First-principles data

SiC in Imm2 (+1.5% biaxial strain in the (001) plane) was studied in PBEsol, where its atomic volume equals 11.5 Å³/atom. When unstrained SiC (R3m) is measured, the volume is 10.33 Å³/atom (diffraction).
L10 iron platinum in P4/mmm (with the lattice vectors of RuPt) was studied in MS-PBEl, where its mean density of states in a window of roughly ±0.2 eV centred on E_F equals 0.617 states/eV per atom, its mean carrier speed at the Fermi energy equals 5.544 10⁵ m/s, its spin polarization ratio near the Fermi energy equals -42.51 % and its max. atomic spin moment m_s equals 3.156 μB. In the lab, FePt (P4/mmm) shows an ordered moment of 2.8 μB (for Fe, by neutron diffraction, on a bulk sample).
Within r²SCAN+D3(BJ), Mo₃S₄SeTe in Cm (at 6 GPa) is found to have a maximum first-shell Mo–neighbour separation r_max of 2.681 angstrom and a ΔV/V_0 of -9.201 %.
Within WC, AuInS₂ in R3̄m is found to have an atomic volume of 23.9 Å³/atom.
Within HSE06, ordered Mg₀.₂₅Hg₀.₅Zn₀.₂₅Te in R3m is found to have a computed direct gap E_g,dir of 0.897 eV.
Within PBEsol, YRhAuCu in Pmmm (with the lattice vectors of YRhAuAg) is found to have an electron-phonon coupling parameter of 0.100 and a mean free path l_e of conduction electrons at 300 K of 38.89 nm.
Within PBEsol, MoNi₂ in Fd3̄m (with the lattice vectors of NbNi₂) (remark: without LO-TO splitting) is found to have a highest-frequency Γ mode without LO–TO splitting of 390 cm-1.
Al₆AsSb₅ in Pmm2 was studied in PET-MAD-S 1.6 (machine-learned potential), where its isotropic shear modulus μ (Hill approximation) equals 28.96 GPa, its aggregate Young's modulus Y (VRH) equals 73.50 GPa, its Poisson's ratio from the Hill-averaged bulk and shear moduli equals 0.269, its Vickers hardness predicted by an empirical model equals 4.374 GPa, its longitudinal wave speed c_L in a polycrystal equals 4.712 km s⁻¹ and its aggregate shear-wave velocity V_S equals 2.650 km s⁻¹.
Within mBEEF, Zr2Si2TeSe in P4mm (-2% biaxial strain in the (110) plane) (remark: doubtful: it relaxed to a cell whose proportions differ from the given one's by over 8%) is found to have a mean density of states in a window of roughly ±0.2 eV centred on E_F of 0.239 states/eV per atom, a total energy per atom referenced to zero strain of 5.821 meV atom⁻¹ and an average in-plane stress (σ_xx + σ_yy)/2 (tensile > 0) of -2.113 GPa.
Sr₂Zn₃Ge in R3̄m was studied in vdW-DF-cx, where its mean density of states in a window of roughly ±0.2 eV centred on E_F equals 0.523 states/eV per atom.
AgAlO2 in P63/mmc (+0.75% biaxial strain in the (11-20) plane) was studied in PBEsol, where its atomic volume equals 11.1 Å³/atom. Experimentally, unstrained AgAlO2 (P63/mmc) has a volume of 11.09 Å³/atom (diffraction).
tetradymite-type Sb₂SeTe₂ in R3̄m (shear strain of +6.75% between the [11̄00] and [0001] directions) was studied in rVV10 (remark: without LO-TO splitting), where its highest-frequency Γ mode without LO–TO splitting equals 168 cm-1. Measurements on unstrained Sb2SeTe2 (rhombohedral tetradymite-type, R-3m) find a highest zone-centre phonon of 168 cm⁻¹ (300 K, polarised micro-Raman).